According to HSE06 hybrid DFT, magnesium indium telluride (MgIn2Te4) (I-42m, no. 121) has a calculated Eg^dir of 1.510 eV.

At the r2SCAN meta-GGA level, Ca2AuB (R3m, no. 160) (lattice fixed to that of Ca2IrB) shows an average nearest-neighbour interatomic distance of 2.561 angstrom and an Au-site bond length averaged over the 3 nearest neighbours of 2.120 angstrom.

According to r2SCAN meta-GGA, NiWO4 (P2/c) (remark: not the ground state) has a lowest zone-center optical phonon frequency (negative if imaginary) of 96.31 cm^-1.

According to GGA-PBEsol, RbGeSbBr6 (P312, no. 149) has a ΔEf of -1.00 eV/atom.

At the GGA-PBEsol level, Zn2PBr (I-42d, no. 122) (uniaxial strain ∥ [001]: -1.5%, transverse dimensions constant) shows a lowest zone-center optical phonon frequency (negative if imaginary) of 47.27 cm^-1, an average high-frequency dielectric constant of 6.748, a long-wavelength refractive index n∞ averaged over polarisation directions of 2.598 and a double refraction (ne − no) of 0.030.

According to HSE06+D3(BJ), Hf3TiN4Br4 (Pm) has a bulk modulus of 66 GPa.

At the optB88-vdW level, CdCuSi (F-43m, no. 216) shows a density of states within about 0.2 eV of the Fermi energy of 0.335 states/eV per atom and a ⟨vF⟩ of 10.10 10⁵ m/s.

According to MACE-MPA-0+D3(BJ) (machine-learned potential), InSbS4 (P2/m, no. 10) (-1% uniaxial deformation along [010]) (remark: doubtful: it relaxed to a cell whose proportions differ from the given one's by over 8%; without LO-TO splitting) has a top zone-centre optical mode of 307 cm^-1.

At the r2SCAN+D3(BJ) level, La2AsS (P4/mmm, no. 123) shows a density of states within about 0.2 eV of the Fermi energy of 0.374 states/eV per atom and a ⟨vF⟩ of 6.793 10⁵ m/s.

According to r2SCAN meta-GGA, monoclinic gallium oxide (+1% uniaxial deformation along [010]) has an a of 12.19 angstrom, a cell length b of 3.069 angstrom, a lattice parameter c of 5.809 angstrom, a density of 5.900 g/cm^3, an average nearest-neighbour interatomic distance of 1.862 angstrom and a shortest O–neighbor distance in the first coordination shell of 1.834 angstrom. Experimentally, Ga2O3 (beta (monoclinic), C2/m) has a = 12.2 Å (300 K, on the paper's own axes). Experimentally, unstrained Ga2O3 (β, C2/m) has a density of 5.88 g/cm³ (X-ray density).

According to r2SCAN meta-GGA, PtAl7 (P-1) has a cell volume per atom of 15.4 A^3/atom.

At the GGA-PBEsol level, Be2SnGeP4 (I-4, no. 82) ((001)-plane biaxial strain: -0.5%) (remark: without LO-TO splitting) shows a top zone-centre optical mode of 622 cm^-1.

At the GGA-PBEsol level, Mn2OsSi (Pmmm, no. 47) ((100)-plane biaxial strain: -1.2%) (remark: doubtful) shows a net magnetic moment μ of 0.51 μ_B/atom.

At the GGA-PBEsol level, Au3BiS4 (I-42m, no. 121) shows a density of states within about 0.2 eV of the Fermi energy of 0.608 states/eV per atom, a Voigt–Reuss–Hill shear modulus of 9.12 GPa, a Young's modulus (Voigt–Reuss–Hill average) of 26.32 GPa, a second-order elastic constant C11 of 83.98 GPa, a second-order elastic constant C12 of 76.05 GPa and a second-order elastic constant C13 of 73.27 GPa.

At the DFT-LDA level, Na3Mg2BiO6 (C2/m, no. 12) shows an average electron effective mass of 0.40 m_0.

According to HSE06+D3, AgBS2 (C2/c, no. 15) ((001) in-plane biaxial strain of -3%, no out-of-plane cell relaxation) has an average nearest-neighbour interatomic distance of 2.015 angstrom, a shortest Ag–neighbor distance in the first coordination shell of 2.367 angstrom and a first-shell Ag bond distance (max.) of 2.367 angstrom.

According to GGA-PBEsol, AlFeO3 (Amm2, no. 38) (remark: not the ground state) has a cell volume per atom of 10.1 A^3/atom. As measured, AlFeO3 (Pna21) has a volume of 9.82 Å³/atom (30 K, diffraction).

According to BLYP, Ta2CrRu (P4/mmm) has a ΔEf of -0.29 eV/atom.

At the PET-MAD-S 1.6+D3(BJ) (machine-learned potential) level, NaAuS2 (P4/mbm, no. 127) shows a second-order elastic constant C11 of 37.71 GPa, a second-order elastic constant C12 of 34.95 GPa, a second-order elastic constant C13 of 14.14 GPa, a second-order elastic constant C33 of 137.8 GPa and a second-order elastic constant C44 of -0.64 GPa.

At the PET-MAD-S 1.6 (machine-learned potential) level, Ba2SrAs2 (P-3m1, no. 164) shows a lowest zone-center optical phonon frequency (negative if imaginary) of 71.89 cm^-1.

At the r2SCAN meta-GGA level, AgSc2BiSe2 (I-4m2) shows a cell volume per atom of 30.5 A^3/atom.

According to MACE-MPA-0+D3(BJ) (machine-learned potential), Cd2SnGeP4 (I-4, no. 82) ((100)-plane biaxial strain: +3.6%) has a cell volume per atom of 24.5 A^3/atom.

At the AM05 level, wurtzite CdS (P63mc) (+2% uniaxial strain along [0001]) shows a calculated Eg^dir of 1.116 eV. Measurements on unstrained CdS (P63mc) find a band gap of 2.42 eV (bulk).

At the vdW-DF3-opt1 level, boron phosphide (BP) (P63/mmc, no. 194) shows a highest Γ-point phonon frequency of the simulation cell of 952.7 cm^-1.

According to PBEsol+D3(BJ), SrHg2In2 (I4/mmm, no. 139) (remark: doubtful: it includes the strain energy of another functional's geometry) has a ΔEf of -0.41 eV/atom.

According to PBEsol+D3, Na2HgSiS3Se (Cm, no. 8) has a ΔEf of -0.83 eV/atom.

At the r2SCAN meta-GGA level, RuCuTi2 (Fm-3m, no. 225) shows a ΔEf of -0.41 eV/atom.

At the ωB97X level, RbKNa2SeS (Imm2, no. 44) shows a calculated band gap of 7.51 eV.

According to DFT-LDA, CsSnSb (P3m1, no. 156) has a calculated band gap of 0.36 eV.

At the HSE06 hybrid DFT level, TaRu3Al2 (P4/mmm) shows a bulk modulus of 242 GPa.

According to AM05, Ru3AgNi2 (P3m1, no. 156) has a density of states within about 0.2 eV of the Fermi energy of 1.098 states/eV per atom, a DOS spin polarization near EF of -34.79 % and a largest atomic spin magnetic moment of 0.404 μ_B.

At the WC level, Rb2LaScS4 (P-3m1) (remark: doubtful) shows a harmonic mean of the directional hole effective masses of 2.044 m_0.